Computed values

compound  symmetry  measured  functional  theoretical band gap [eV]
europium manganese phosphide EuMn2P2  #164  band gap 0.68 eV (trigonal CaAl2Si2-type, single crystal, 300 K, FTIR transmission)  HSE06  0.10
LiZrNiAl  F-43m  -  HSE06  1.10
thallium neptunium bromide TlNpBr6  #12  -  r2SCAN+rVV10  0.87
intermetallic MgMn3Pd4  #69  -  r2SCAN  0.00
CsCaMn2Br8  P-3  -  HSE06  0.00
Cs3NaU2S6  C2/m  -  HSE06  2.39
CuAlCl5  C2/c  -  HSE06  2.44
palladium tin silicide Pd6Sn2Si  #189  -  r2SCAN  0.00
Ca2GaNbO6  C2/m  -  HSE06  5.06
dimolybdenum nitride  #60  Mo2N (phase not stated): band gap 0 eV (a metal, no gap)  HSE06  0.00
strontium cobalt neptunium oxide Sr2CoNpO6  #14  -  HSE06  3.05
C14H20N2S2  #14  -  HSE06  3.27